Experiment gives Mg0.5Zn0.5O (alloy) a band gap of 4.5 eV (film). With PBE, we obtain for Cl_{O} (site 1 of 8) in trigonal MgZnO₂ in P3m1, no. 156 (sublattice concentration 1/24) (remark: doubtful) a calculated largest energy gap near the Fermi level of 1.158 eV.
Calculations on monoclinic Al₄As₂PSb in Pm, no. 6 with HSE06@PBE yield a calculated largest energy gap near the Fermi level of 1.341 eV and a calculated energy gap between occupied and unoccupied states of 1.341 eV.
With HSE06@PBE, we obtain for triclinic Zn₆SSe₅ in P1, no. 1 a calculated largest energy gap near the Fermi level of 2.518 eV and a calculated energy gap between occupied and unoccupied states of 2.518 eV.
With PBE, we obtain for neutral V_{Y} (6-fold site) in hexagonal Y₂SSe₂ in P-6m2, no. 187 (biaxial ε∥ = -1%, (0001) plane in the ordered lattice's basis, cell size 35 atoms) a calculated largest energy gap near the Fermi level of 0.816 eV and a calculated energy gap between occupied and unoccupied states of 0.000 eV.
Calculations on neutral V_{In} in rhombohedral InAlO₃ in R3m, no. 160 (35-site supercell) with PBE yield a calculated largest energy gap near the Fermi level of 1.940 eV and a calculated energy gap between occupied and unoccupied states of 0.072 eV.
Calculations on trigonal MgZn₅O₆ in P3m1, no. 156 with HSE06@PBE yield a calculated largest energy gap near the Fermi level of 2.570 eV and a calculated energy gap between occupied and unoccupied states of 2.570 eV.
In the lab, Pb2SnSe3 (alloy, Fm-3m) shows a band gap of 0.1 eV (film, doped, 2 K, infrared Landau-level magneto-spectroscopy). Calculations on Pb2SnSe3 in P-3m1 with r2SCAN yield a calculated largest energy gap near the Fermi level of 0.283 eV and a calculated energy gap between occupied and unoccupied states of 0.283 eV.
With LDA, we obtain for N_{O} (site 6 of 6) in monoclinic TaNbO₅ in P2/m, no. 10 (doped with 5% nitrogen) a calculated largest energy gap near the Fermi level of 1.563 eV and a calculated energy gap between occupied and unoccupied states of 0.585 eV.
Experiment gives GaAlO3 (alloy, R-3c) a band gap of 6.45 eV (film, XPS energy-loss onset). With HSE06@PBE, we obtain for neutral V_{O} (site 6 of 6) in triclinic GaAlO₃ in P1, no. 1 (30-site supercell) a calculated largest energy gap near the Fermi level of 3.852 eV and a calculated energy gap between occupied and unoccupied states of 3.852 eV.
With PBEsol, we obtain for I_{Se} (site 1 of 2) in hexagonal Zn₃SSe₂ in P6₃mc, no. 186 (doped with 25% iodine) a calculated largest energy gap near the Fermi level of 0.508 eV and a calculated energy gap between occupied and unoccupied states of 0.000 eV.
Calculations on In2SeS in P-6m2 with revPBE yield a calculated largest energy gap near the Fermi level of 0.583 eV and a calculated energy gap between occupied and unoccupied states of 0.583 eV.
Calculations on neutral V_{O} (next to 1 Hf and 1 Zr) in tetragonal HfZr₃O₈ in I-42m, no. 121 (24-site supercell) with HSE06@PBE yield a calculated largest energy gap near the Fermi level of 3.548 eV and a calculated energy gap between occupied and unoccupied states of 1.984 eV.
Calculations on monoclinic CdZn₅Se₅Te in Cm, no. 8 with PBEsol+U yield a calculated largest energy gap near the Fermi level of 0.952 eV and a calculated energy gap between occupied and unoccupied states of 0.952 eV.
Measurements on unstrained AlPO4 (phase not stated) find an optical gap of 8.1 eV. Calculations on tetragonal AlPO₄ in I-4, no. 82 ((001) biaxial strain, ε∥ = -1.5%) with HSE06 yield a calculated largest energy gap near the Fermi level of 7.637 eV and a calculated energy gap between occupied and unoccupied states of 7.637 eV.
Experiment gives YVO4 (I41/amd) a band gap of 3.8 eV (zircon, single crystal, optical absorption and reflectance). Calculations on tetragonal YVO₄ in I4₁/amd, no. 141 with LAK yield a calculated largest energy gap near the Fermi level of 3.425 eV and a calculated energy gap between occupied and unoccupied states of 3.425 eV.
In experiments on MgZn3O4 (alloy, P63mc), the band gap is 3.83 eV (film, optical absorption). Calculations on a neutral Mg vacancy in MgZn3O4 in P3m1 (32-atom cell) with HSE06 yield a calculated largest energy gap near the Fermi level of 1.860 eV, a calculated energy gap between occupied and unoccupied states of 0.355 eV, a total spin moment per cell of 2 μ_B and a largest atomic spin magnetic moment of 0.469 μ_B.
Calculations on trigonal Ge₃Si₅ in P3m1, no. 156 with PBE yield a calculated largest energy gap near the Fermi level of 0.284 eV and a calculated energy gap between occupied and unoccupied states of 0.284 eV.
With HSE06, we obtain for trigonal Sc₃InAl₂N₆ in P3m1, no. 156 a calculated largest energy gap near the Fermi level of 1.638 eV and a calculated energy gap between occupied and unoccupied states of 1.638 eV.
With HSEsol, we obtain for N_{O} (2-fold site) in monoclinic LaCu₂InO₄ in C2/m, no. 12 (+2% biaxial strain in the (001) plane (indexed on the ordered cell), 6.25% N doping) (remark: doubtful) a calculated largest energy gap near the Fermi level of 1.450 eV.
With HSE06, we obtain for rhombohedral TiSiC₂ in R3m, no. 160 (at a (0001) biaxial strain of -1%, indices referred to the ordered structure's axes) a calculated largest energy gap near the Fermi level of 2.152 eV and a calculated energy gap between occupied and unoccupied states of 2.152 eV.
With PBE, we obtain for Br_{Se} (site 1 of 2) in tetragonal KNaLi₂Se₂ in P4mm, no. 99 (sublattice concentration 1/8) a calculated largest energy gap near the Fermi level of 1.851 eV and a calculated energy gap between occupied and unoccupied states of 0.000 eV.
In experiments on undoped Si3N4 (amorphous), the band gap is 5.0 eV (stoichiometric). Calculations on C_{N} in willemite-II Si₃N₄ (sublattice concentration 1/16) with LDA yield a calculated largest energy gap near the Fermi level of 2.405 eV and a calculated energy gap between occupied and unoccupied states of 0.547 eV.
With PBEsol, we obtain for neutral Geᵢ in monoclinic GeSi₅N₈ in Pm, no. 6 (28-site supercell) a calculated largest energy gap near the Fermi level of 2.618 eV and a calculated energy gap between occupied and unoccupied states of 0.315 eV.
Calculations on tetragonal HfSnSi₂O₈ in I-4m2, no. 119 with HSE06@PBE yield a calculated largest energy gap near the Fermi level of 4.376 eV and a calculated energy gap between occupied and unoccupied states of 4.376 eV.